ordered GeS0.5Se0.5 [Pmc2_1]; PBE0@PBE; calculated minimum direct band gap: 2.405 eV; vs experiment: GeS0.5Se0.5 (alloy, Pnma): smallest direct gap 1.38 eV (polarised absorption and photoreflectance)
C15 HfZn2 [Fd-3m], tantalum on the hafnium site (Ta_{Hf}), x_Ta = 12.5%; DFT (PBE) (remark: doubtful); electronic density of states near the Fermi level (within about 0.4 eV): 0.873 states/eV per atom
ordered CuGa0.5Al0.5O2 [C2/m]; DFT (PBE); minimum interatomic distance: 1.877 angstrom
InAl3O6 [R3], N substituting for O (4-fold site), 8.33% N; DFT (PBEsol); lattice parameter a: 4.983 angstrom; unit-cell parameter c: 13.38 angstrom; mean dopant–neighbour distance over the 4 closest atoms: 2.014 angstrom; change in cell volume per atom: 1.164 %
Nb2S5Se5W3 [Cm], 2D sheet, 1-layer; r2SCAN meta-GGA (remark: doubtful: it includes the strain energy of another functional's geometry); cleavage energy: 0.00 J m-2
GeHfN8Si4 [P1]; GFN1-xTB (tight binding) (remark: doubtful); directionally averaged hole effective mass (harmonic mean): 3.346 mₑ
HgMnO3 [Pm-3m], Ag substituting for Hg, 25% Ag; r2SCAN meta-GGA; total magnetization of the cell: 12.35 Bohr magnetons; highest spin magnetic moment among all atomic sites: 2.354 Bohr magnetons
Fe3Ga, (110) film, about 8 Å thick; DFT (PBEsol); electronic density of states near the Fermi level (within about 0.2 eV): 0.948 states/eV per atom; spin polarization near the Fermi level: -40.22 %; highest spin magnetic moment among all atomic sites: 2.466 Bohr magnetons
r-BN [R3m], 2D sheet, 1-layer; DFT-LDA; electron affinity χ: 1.47 eV; vs experiment: BN (cubic, F-43m): electron affinity -0.3 eV
MgO [Fm-3m]; SevenNet-l3i5 (machine-learned potential); formation energy: -2.70 eV/atom; vs experiment: formation enthalpy -601.7 kJ/mol (298 K, Kubaschewski thermochemical tables)
(110)-oriented rocksalt OSr surface, thickness t = 9.0 Å; SevenNet-0+D3(BJ) (machine-learned potential); surface formation energy: 1.37 J m-2
CaCu2ZrSn2 [R3m]; DFT (PBE); electronic density of states near the Fermi level (within about 0.2 eV): 0.206 states/eV per atom